- Heusler Co$_2$MnGe, transition: Curie: PBE force theorem θ$_{CW}$ (magnetic force theorem) 960 K, magnon bandwidth from the magnetic force theorem 637 meV, spin-wave stiffness constant (magnetic force theorem) 646 meV Å² [experimental value: Co2MnGe (Fm-3m): spin-wave stiffness 380 meV Å² (film, 298 K, Brillouin light scattering)]
- O'3-NaNiO$_2$ [C2/m, #12], transition: Néel: PBE force theorem θ$_{CW}$ (magnetic force theorem) 35 K [experimental value: Curie-Weiss temperature 36 K (from the magnetic susceptibility, on a powder)]
- K$_2$MnPdCl$_6$ [P2$_1$/c, #14], transition: Néel: PBE force theorem θ$_{CW}$ (magnetic force theorem) -307 K, magnon bandwidth from the magnetic force theorem 351 meV, spin-wave velocity (magnetic force theorem) 32.6 km s⁻¹
- RbTlCrF$_4$ [I-4m2, #119], transition: Néel: PBE force theorem θ$_{CW}$ (magnetic force theorem) -200 K, magnon bandwidth from the magnetic force theorem 27 meV, spin-wave velocity (magnetic force theorem) 24.5 km s⁻¹